Computed values

LDA gives dhcp Al [P63/mmc] a lowest optical phonon at the zone centre (negative if imaginary) of 80.32 cm⁻¹.

PBE gives HfZr3CN3 [R3m] (+2.4% biaxial strain in the (0001) plane) a lattice constant a of 3.338 Å, a lattice constant c of 31.47 Å, a density of 8.304 g/cm³, a mean distance to the nearest neighbour of 2.309 Å, a shortest distance from N to its first shell of neighbours of 2.289 Å and a longest distance from N to its first shell of neighbours of 2.392 Å.

LAK predicts that Ge has a volume of 24.3 Å³ per atom. Experimentally, it has a volume of 22.63 Å³/atom (298 K, diffraction).

PBEsol gives orthorhombic copper aluminum germanide (Cu6AlGe) [Pmm2] ((100) in-plane biaxial strain of -1%) a lattice constant a of 4.195 Å, a lattice constant b of 5.119 Å, a lattice constant c of 4.446 Å, a density of 8.365 g/cm³, a mean distance to the nearest neighbour of 2.544 Å and a shortest distance from Cu to its first shell of neighbours of 2.537 Å.

rev-vdW-DF2 predicts that tetragonal Mg4SeTe3 [P4mm] has a formation energy of -0.88 eV per atom.

HSE06 gives rhombohedral Zn2STe [R3m] (uniaxial strain ∥ [0001]: +1.5%) a theoretical smallest direct gap of 1.164 eV.

r2SCAN predicts that a 2D sheet of SnGeSSe3 (remark: doubtful) has an ionization potential of 6.31 eV.

PBEsol predicts that tetragonal SrSnPb2 intermetallic [P4/mmm] (remark: doubtful) has a density of states within about 0.2 eV of the Fermi level of 0.360 states/eV per atom and a mean Fermi velocity of 4.821 10⁵ m/s.

PBEsol gives rhombohedral manganese zirconium titanium oxide (Mn2ZrTiO6) [R3] (uniaxial ε_[1-100] = +1.5%, ε⊥ = 0) (remark: doubtful) a mean electron effective mass of 2.14 electron masses.

PBEsol gives β-MnO2 [P42/mnm] (remark: not the ground state) a density of states at the Fermi level of 0.120 states/eV per atom, a spin polarisation near the Fermi level of 34.10 % and a largest spin moment on one atom of 2.340 μB. Measurements on it find an ordered moment of 2.34 μB (rutile, for Mn, neutron scattering).

LDA gives tetragonal Ti2Ta2Ir5Ni intermetallic [P4mm] (remark: doubtful: it includes the strain energy of another functional's geometry) a formation energy of -0.50 eV per atom.

LDA gives trigonal Sn3SSeTe [P3m1] a formation energy of -0.41 eV per atom.

PBEsol gives orthorhombic CdZnGeO4 [Imma] ((010) in-plane biaxial strain of +1%) a volume of 11.7 Å³ per atom.

SevenNet-l3i5 (machine-learned potential) predicts that cubic silver tungsten oxide (Ag2WO4) [Fd-3m] has a lowest optical phonon at the zone centre (negative if imaginary) of 49.00 cm⁻¹.

PBEsol predicts that trigonal CrCuSeTe [P3m1] (uniaxial strain ∥ [0001]: -1.6%) has a net magnetic moment of 0.76 μB per atom.

LDA predicts that tetragonal GeSi5N8 [I-4] ((001) in-plane biaxial strain of +1%) has a theoretical band gap of 3.48 eV.

PBEsol predicts that rock-salt SrTe [Fm-3m] (+3% biaxial strain in the (001) plane) (remark: doubtful) has a mean electron effective mass of 0.36 electron masses.

SevenNet-l3i5 (machine-learned potential) gives rutile VO2 [P42/mnm] (remark: doubtful: it relaxed to a cell whose proportions differ from the given one's by over 8%) a volume of 10.3 Å³ per atom. Measurements on it find a volume of 9.77 Å³/atom (diffraction).

LDA predicts that rhombohedral Ga4AlP2Bi3 [R3m] has a density of 6.317 g/cm³, a mean distance to the nearest neighbour of 2.492 Å, a lattice constant a of 4.181 Å, a lattice constant c of 51.81 Å and a mean distance from the Bi site to its 4 nearest neighbours of 2.657 Å.

GFN1-xTB (tight binding) gives α-Si3N4 [P31c] a volume of 11.4 Å³ per atom. Experimentally, it has a volume of 10.49 Å³/atom (diffraction).

r2SCAN predicts that trigonal NiCuIn intermetallic [P3m1] has a volume of 14.9 Å³ per atom.

LDA gives merenskyite (PdTe2) a density of states within about 0.2 eV of the Fermi level of 0.508 states/eV per atom.

PBE0 predicts that trigonal Mo2S3Se [P3m1] has a theoretical band gap of 1.90 eV. In experiments on Mo2S3Se (alloy, P63/mmc), the optical gap is 1.79 eV (1 layer, photoluminescence).

PBEsol gives orthorhombic Ag3PS4 [Pmn21] a lattice constant a of 7.554 Å, a lattice constant b of 6.778 Å, a lattice constant c of 6.466 Å, a density of 4.844 g/cm³ and a mean distance to the nearest neighbour of 2.224 Å. As measured, it has a = 7.647, b = 6.858, c = 6.506 Å (diffraction, on the paper's own axes).